Simulation summary

With DFT-PBEsol, we obtain for a fcc Pd(111) slab (d_slab = 6.7 Å) an average DOS within approximately ±0.2 eV of the Fermi level of 2.454 states/eV per atom.

With DFT-r2SCAN, we obtain for CrB (Cmcm, #63) (remark: doubtful: it includes the strain energy of another functional's geometry) a ΔEf of -0.41 eV/atom. Experiment gives it a formation enthalpy of -75.3 kJ/mol (298.15 K).

With DFT-r2SCAN, we obtain for ordered In0.4Ga0.4Al0.2P0.8As0.2 (Cm, #8) (remark: doubtful) an effective mass of electrons of 0.12 m₀.

With DFT (LDA), we obtain for B1 AgCl a calculated direct band gap of 2.735 eV. Experiment gives AgCl (Fm-3m) a smallest direct gap of 5.1 eV (roughly, at an unstated temperature, from the absorption edge).